Calculated properties

bcc SF6 in Im-3m (P = 8 GPa) was studied in rev-vdW-DF2, where its volume equals 11 Å³/atom. Measurements on SF6 (C2/m) at ambient pressure find a volume of 12.64 Å³/atom (diffraction).
Within HSE06+D3, C6Al2Cl10N2S4 in P-1 (at 3 GPa) is found to have a longest distance from Cl to its first shell of neighbours of 2.164 Å and a change in volume of -16.96 %.
ZrTiO4 in Pmmm was studied in PBE0, where its calculated band gap equals 4.2 eV. In experiments on ZrTiO4 (alloy, Pbcn), the band gap is 3.65 eV (diffuse reflectance at room temperature).
VW3 in Immm (under biaxial strain of -1.6% in the (010) plane) was studied in MS-B86bl, where its density of states within about 0.2 eV of the Fermi level equals 0.400 states/eV per atom and its mean Fermi velocity equals 7.211 10⁵ m/s.
Within PBEsol, CrMoB4 in P6/mmm is found to have a density of states within about 0.4 eV of the Fermi level of 0.581 states/eV per atom, a spin polarisation near the Fermi level of 28.16 % and a largest spin moment on one atom of 1.169 μB.
CdZn2HgSe3Te in Cm (Cm order with 50% unlike pairs) was studied in PET-OMat-S (machine-learned potential), where its energy relative to the Cm order with 67% unlike pairs equals 6.750 meV/atom.
HfMo2N2 in Immm was studied in r²SCAN, where its volume equals 12 Å³/atom.
Cu2GeS3 in Imm2 was studied in PBEsol+D3(BJ), where its density of states within about 0.2 eV of the Fermi level equals 0.089 states/eV per atom.
BiSbOS2 in Cmc21 was studied in WC, where its calculated smallest direct gap equals 0.916 eV.
Ta3In2Te6 in R32 (in the unit cell of Ta3In2Se6) was studied in HSE06 (remark: doubtful: a control may not isolate what it is meant to, or may not be quite as described), where its density of states within about 0.4 eV of the Fermi level equals 0.325 states/eV per atom.
NiH3 in Pm-3m was studied in PBEsol, where its volume equals 5 Å³/atom.
Sb2Te3 in I41md was studied in PBEsol, where its lowest optical phonon at the zone centre (negative if imaginary) equals -47.34 cm⁻¹, its reflectance at 589 nm equals 59.53 %, its refractive index at 589 nm equals 4.541, its extinction coefficient at 589 nm equals 3.766, its refractive index at 193 nm equals 0.993 and its extinction coefficient at 193 nm equals 1.793. Experiment gives Sb2Te3 (trigonal, R-3m) a refractive index of 9.
AgCd2AlSe4 in P1 (P1 atomic arrangement with 50% mixed pairs) was studied in PBEsol, where its volume equals 26 Å³/atom.
Within evGW@r2SCAN, Sc2H2FBr3 in P3m1 ([11-20], [0001] shear strain component = +2.25%) is found to have a calculated smallest direct gap of 5.940 eV.
Within PBE+U, Cs2RbFe2F7 in I4/mmm is found to have a calculated gap between filled and empty bands at the mesh's k-points, which can be wider than the band gap (0 if under 0.1 eV) of 3.69 eV.
Within BEEF-vdW, BeCd5S4Te2 in P3m1 (remark: without LO-TO splitting) is found to have a highest zone-center phonon frequency of 548 cm-1.